[rev-vdW-DF2] TiSnS4 (P-3m1): heat of formation = -1.0 eV per atom
[GGA-PBEsol] Re2SSe3 (P3m1), on the lattice of W2SSe3: density of states within about 0.2 eV of the Fermi energy = 0.829 states/eV per atom
[MACE-MPA-0 (machine-learned potential)] cubic Na6MnCl8 (Fm-3m, cubic): average volume per atom = 24 A^3/atom; vs measured: volume = 23.59 Å³/atom (diffraction)
[RPBE] HfZr3N4 (P-3m1), P-3m1 order with 12% unlike pairs: average volume per atom = 12 A^3/atom
[DFT-LDA] rhombohedral Cs2Cu3ZrF12 (R-3m, rhombohedral): density of states within about 0.4 eV of the Fermi energy = 0.312 states/eV per atom, spin polarization P close to the Fermi level = -29.14 %, max. atomic spin moment m_s = 0.300 Bohr magnetons
[MEAM (force field)] orthorhombic Mn2CoNi (Pmmm, orthorhombic), (001) in-plane biaxial strain of +1%: average volume per atom = 12 A^3/atom
[RPBE] trigonal Sn4GeSiO8 (P3m1, trigonal) (remark: doubtful): m_h* (harmonic average over directions) = 0.896 mₑ
[PET-OMAD-S (machine-learned potential)] trigonal HfTiMo2CN3 (P3m1, trigonal), uniaxial strain ε = +2.4% along [1-100]: strain energy E_s = 7.038 meV/atom, uniaxial normal stress (compression negative) = 9.061 GPa
[GGA-PBEsol] monoclinic Sc2GaAlO6 (Cm, monoclinic), (100) in-plane biaxial strain of +3.6% (remark: doubtful): m_h* (harmonic average over directions) = 2.323 mₑ
[r²SCAN] tetragonal NbN (I41md, tetragonal), -2.25% (001) biaxial strain, out-of-plane dimension fixed (remark: without LO-TO splitting): ω_max(Γ) = 612 cm^-1
[LDA (VWN)] trigonal ScAlN2 (P3m1, trigonal) (remark: doubtful): electron effective mass m* = 0.80 mₑ
[GGA-PBE] monoclinic NaCrSe2 (C2/m, monoclinic), at 2 gigapascals (remark: not the ground state): total magnetic moment per atom = 0.0 Bohr magnetons per atom; vs measured: NaCrSe2 (R-3m) at ambient pressure: saturation moment per atom = 0.75 μB (single crystal, in a saturating field, 2 K, SQUID magnetometry)
[HSE06@PBE] Hf2SiGeO8 (I-4): computed bandgap energy = 6.6 eV
[PET-OMat-S (machine-learned potential)] trigonal Ag3CuSn4 (P-3m1, trigonal): elastic tensor component C11 = 65.39 GPa, elastic tensor component C12 = 65.34 GPa, elastic tensor component C13 = 41.73 GPa, elastic tensor component C33 = 84.67 GPa, elastic tensor component C44 = 22.51 GPa
[GGA-PBEsol] trigonal InAlN2 (P3m1, trigonal), (0001) in-plane biaxial strain of -1% (remark: doubtful): static dielectric constant κ = 11
[PET-OMat-S (machine-learned potential)] tetragonal Sr2HfNbO6 (I4/m, tetragonal), (100) in-plane biaxial strain of -0.75%: strain energy E_s = 1.427 meV/atom, direction-averaged in-plane stress σ_ip (positive for tension) = -2.202 GPa
[GGA-PBE] trigonal MoWSb2 (P-3m1, trigonal): calculated density = 10.01 g/cc, mean nearest-neighbour (NN) spacing = 2.727 angstrom, lattice constant a = 4.384 angstrom, unit-cell edge length c = 5.218 angstrom, average nearest-neighbor distance at the 8-coordinate Mo site = 2.790 angstrom
[rVV10] cubic GeS (F-43m, cubic): heat of formation = -0.1 eV per atom; vs measured: GeS (orthorhombic, Pnma): formation enthalpy = -69 kJ/mol
[GGA-PBE] orthorhombic Co2Pt3PdNi2 (Pmm2, orthorhombic), -3% (100) biaxial strain, out-of-plane dimension fixed: total magnetic moment per atom = 0.8 Bohr magnetons per atom
[rev-vdW-DF2] GeSb2Se2Te2, ultrathin sheet, biaxially strained in plane by +2.4% (remark: doubtful): ionization energy = 6.1 eV
[PBE+U] monoclinic BaLaNi3O7 (Cm, monoclinic): heat of formation = -1.9 eV per atom
[RPBE] TaSiC2 (P3m1), P3m1 order with 25% unlike pairs (remark: doubtful: it includes the strain energy of another functional's geometry): ΔE vs. P63mc order = -87.65 meV/atom
[GGA-PBEsol] AlTaSe2Te2, sheet: density of states within about 0.2 eV of the Fermi energy = 0.274 states/eV per atom
[r²SCAN] monoclinic Sn2HfGeAs4 (Cm, monoclinic): heat of formation = -0.1 eV per atom
[GGA-PBEsol] monoclinic Ge4SSeTe2 (Pm, monoclinic): shortest center-to-vertex distance in the Se coordination polyhedron = 2.644 angstrom, distance from selenium to the furthest atom in its first coordination sphere = 3.133 angstrom
[SevenNet-l3i5 (machine-learned potential)] cubic CoNi3Cu8 (Pm-3m, cubic), (110) in-plane biaxial strain of -2.4%: strain energy E_s = 3.662 meV/atom, direction-averaged in-plane stress σ_ip (positive for tension) = -2.429 GPa
[HSE] orthorhombic HfZr2TiO8 (Cmmm, orthorhombic): computed bandgap energy = 4.1 eV
[WC] Pt3Fe (R-3m): density of states within about 0.2 eV of the Fermi energy = 0.995 states/eV per atom, ⟨v_F⟩ = 4.421 10⁵ m/s, spin polarization P close to the Fermi level = 3.09 %, max. atomic spin moment m_s = 2.877 Bohr magnetons; vs measured: Pt3Fe (Pm-3m): ordered moment = 3.3 μB (for Fe, in the phase with alternating ferromagnetic (110) sheets, on a bulk sample)
[rev-vdW-DF2] hexagonal BAs (P-6m2, hexagonal): B_0 = 60 GPa; vs measured: BAs (zinc blende, F-43m): bulk modulus = 148 GPa
[PW91] Pb2SbNbO6 (Amm2) (remark: doubtful: it relaxed to a cell whose proportions differ from the given one's by over 8%): heat of formation = -1.7 eV per atom
[r²SCAN] cubic perovskite KZnF3, -2.4% strain along [001], no Poisson relaxation: strain energy E_s = 3.739 meV/atom, uniaxial normal stress (compression negative) = -3.935 GPa
[r²SCAN] W2S3Se, sheet, +1% uniaxial strain in its plane, at right angles to a shortest lattice vector (remark: doubtful): EA = 3.6 eV